Calculated properties

* CuGaS2 (P4/mmm), +3% uniaxial strain along [001]: DFT (PBEsol) average volume per atom 15.5 Å³ per atom; vs experiment: unstrained CuGaS2 (I-42d): volume = 18.72 Å³/atom (diffraction)
* SnO2 (P42/nmc): MACE-MPA-0 (machine-learned potential) average volume per atom 11.8 Å³ per atom; vs experiment: SnO2 (P42/mnm): volume = 11.92 Å³/atom (diffraction)
* RbAlPBr (Cc): vdW-DF-C09 average volume per atom 29.8 Å³ per atom
* chalcopyrite ZnGeP2 (I-42d), +1.5% uniaxial strain along [001]: WC average volume per atom 19.9 Å³ per atom; vs experiment: unstrained ZnGeP2 (I-42d): volume = 20.05 Å³/atom (diffraction)
* Ta2WC3 (C2/m): PET-MAD-S 1.6 (machine-learned potential) average volume per atom 10.8 Å³ per atom
* Ga2S2Se (P-3m1): r2SCAN+D3(BJ)-ATM average volume per atom 22.6 Å³ per atom
* TaNb3O8 (Cmmm), +0.5% uniaxial deformation along [001]: SevenNet-0 (machine-learned potential) average volume per atom 12.2 Å³ per atom
* W3O5Se4 (Amm2): rev-vdW-DF2 average volume per atom 22.4 Å³ per atom
* HfWO5 (I4mm): DFT (r2SCAN) average volume per atom 19.2 Å³ per atom
* 3C-SiC (F-43m): PBE+D4 average volume per atom 10.3 Å³ per atom; vs experiment: volume = 10.35 Å³/atom (diffraction)
* TiIrSi2 (P4/mmm): DFT (PBE) average volume per atom 13.9 Å³ per atom
* Ga5Al3N8 (Cm): DFT (PBEsol) average volume per atom 11.0 Å³ per atom